First-principles data

When CrWSi4 [Cmmm, #65] (ε_biax = +0.8% in the (001) plane) is calculated with PET-OMAD-S (machine-learned potential), the E_strained − E_unstrained is 2.612 meV/atom and the mean biaxial stress (tension positive) is 4.037 GPa.

We ran LDA on GaSc2YN4 [P4/mmm, #123] and found that its formation energy per atom is -1.67 eV atom⁻¹.

When ZnGeSi2N4 [I-4, #82] (at 8 GPa) is calculated with CHGNet 0.3.0 (machine-learned potential), the average volume per atom is 10.6 Å³/atom.

We ran PBEsol on ordered PbSn0.5Ge0.5 [P-4m2, #115] and found that its B0 is 38 GPa.

When PtSnS4 [P3m1, #156] ((0001) in-plane biaxial strain of +1.6%, no out-of-plane cell relaxation) is calculated with PBE+D3(BJ), the calculated Eg^dir is 1.381 eV.

We ran PBE+D4 on Hg2PCl [P3m1] and found that its near-Fermi-level density of states (DOS, window half-width ≈ 0.2 eV) is 0.152 states/eV per atom.

We ran PET-OMAD-S (machine-learned potential) on lithium gallium ditelluride (LiGaTe2) [R-3m, #166] and found that its lowest q = 0 optical phonon frequency ν_opt (minus sign if imaginary) is 52.90 cm⁻¹.

When ordered Cd0.5Hg0.5S0.5Se0.5 [R3m, #160] (ε_biax = -1% in the (0001) plane) is calculated with SCAN, the average volume per atom is 26.8 Å³/atom.

When Nb5TaP6 [R32, #155] (at 3 GPa) is calculated with BLYP, the average volume per atom is 16.6 Å³/atom.

When ZrVS4 [P2/m, #10] is calculated with PBE+D3(BJ), the volumetric mass density is 3.975 g cm⁻³, the mean distance to the closest neighbouring atom is 2.414 Å, the lattice parameter along the a axis is 5.559 Å, the b is 3.420 Å, the c lattice constant is 5.942 Å and the cell angle beta (conventional cell) is 90.28 °.

When ordered In0.2Al0.8Sb [R3m, #160] (at 1 GPa) is calculated with r2SCAN, the lattice parameter along the a axis is 4.399 Å, the c lattice constant is 53.82 Å, the volumetric mass density is 4.592 g cm⁻³, the mean distance to the closest neighbouring atom is 2.670 Å, the smallest first-neighbour distance of indium is 2.756 Å and the maximum distance from In to its first-shell neighbors is 2.808 Å.

When AlGaInSb3 [P3m1, #156] is calculated with PBE (remark: without LO-TO splitting), the highest-frequency Γ mode without LO–TO splitting is 302 cm⁻¹.

When ordered W0.25Mo0.75C [Pmm2, #25] (ε_biax = +1.6% in the (001) plane) is calculated with r2SCAN, the maximum distance from C to its first-shell neighbors is 2.228 Å and the strain perpendicular to the (001) plane is -0.942 %.

We ran PBE on YGaAl4N6 [Cm] (+1% biaxial strain in the (001) plane) (remark: doubtful) and found that its hole effective mass (harmonic mean over directions) is 2.132 m₀.

When ordered In0.6Al0.4P [Imm2, #44] is calculated with r2SCAN, the calculated Eg^dir is 1.938 eV. As measured, In0.6Al0.4P (alloy, P63mc) has a band gap of 2.23 eV (nanostructure, 300 K, photoluminescence).

When GaInNAs [R3m, #160] (ε_biax = +1.2% in the (0001) plane) is calculated with r2SCAN, the near-Fermi-level density of states (DOS, window half-width ≈ 0.2 eV) is 0.197 states/eV per atom, the E_strained − E_unstrained is 2.150 meV/atom and the mean biaxial stress (tension positive) is 1.532 GPa.